Simulation summary

With GGA-PBE, we obtain for P substituting for N (next to 3 Mo and 3 Nb) in NbMo3C2N2 in P3m1 (under +1.2% of biaxial strain in the (0001) plane, 1 in 8) a lattice constant a of 2.945 Å, a lattice constant c of 11.56 Å, a mean distance from the doped site to its 6 nearest neighbours of 2.357 Å and a change in volume per atom of 1.434 %.
With GGA-PBE, we obtain for a slab model of the (001) surface of CrO2 (thickness ≈ 7 Å, S substituted for the outermost O) a density of states within about 0.2 eV of the Fermi level of 0.332 states/eV per atom, a spin polarisation near the Fermi level of 99.54 % and a largest spin moment on one atom of 2.731 μB.
With rev-vdW-DF2, we obtain for α-LiMgP a calculated band gap of 1.54 eV. Experimentally, LiMgP (F-43m) has a band gap of 2.3 eV (cubic MgAgAs type (C1b, half-Heusler), powder, 300 K, UV-Vis diffuse reflectance).
With LDA, we obtain for the (100) face of GeSiW in I4mm (4.9 Å thick layer) (remark: doubtful: it includes the strain energy of another functional's geometry) a surface energy of 2.45 J/m2.
Calculations on diamond (C) with rev-vdW-DF2 yield a calculated band gap of 4.18 eV. In experiments on it, the band gap is 5.3 eV (diamond, 300 K).
Calculations on the (100) face of tetragonal O2Zr (9.0 Å thick layer) with GGA-PBEsol yield an ionization potential of 5.15 eV.
With r2SCAN+D3(BJ), we obtain for a Hg dopant on a Ga site (site 2 of 4) in ordered GaSe0.75S0.25 in P3m1 (1/16 substitution) (remark: doubtful: the moment doesn't fit the electron count, so bands are partly filled on this k-mesh) a net spin moment of the cell of 0.556 μB and a largest spin moment on one atom of 0.031 μB.
Calculations on FeNi2Pt2Y in Amm2 with r²SCAN yield a calculated band gap of 0.00 eV.
With GGA-PBEsol, we obtain for the (100) face of C54 Si2Ti (3.6 Å thick layer) a mean distance to the nearest neighbour of 2.447 Å, a distance between the film's outermost nuclei of 2.217 Å and a shortest distance between two atoms of 2.433 Å.
Calculations on a two-dimensional crystal of kawazulite (Bi2SeTe2) (3L) with RPBE+D3(BJ) yield an ionization potential of 5.10 eV.
Calculations on the (110) face of InTe-II (20.0 Å thick layer) with GGA-PBE yield a surface energy of 0.30 J/m2.
Calculations on the (110) face of zinc-blende CdS in F-43m (8.3 Å thick layer) with PET-OMat-S (machine-learned potential) yield a surface energy of 0.35 J/m2.
With HSE06@PBE, we obtain for a two-dimensional crystal of MoSeTe in P-3m1 (3L) (remark: doubtful) an electron affinity of 3.37 eV.
Calculations on the (110) face of MnRh in Pm-3m (8.4 Å thick layer) with LDA yield a surface energy of 2.40 J/m2.
Calculations on the (11-20) face of AlCu in R-3m (8.2 Å thick layer) with GGA-PBEsol yield a calculated band gap of 0.00 eV. Experiment gives bulk AlCu (C2/m) a band gap of 0 eV (metallic, no gap).
With GGA-PBE, we obtain for the (11-20) face of AuCuInSb in P3m1 (8.6 Å thick layer) a density of states within about 0.2 eV of the Fermi level of 0.540 states/eV per atom.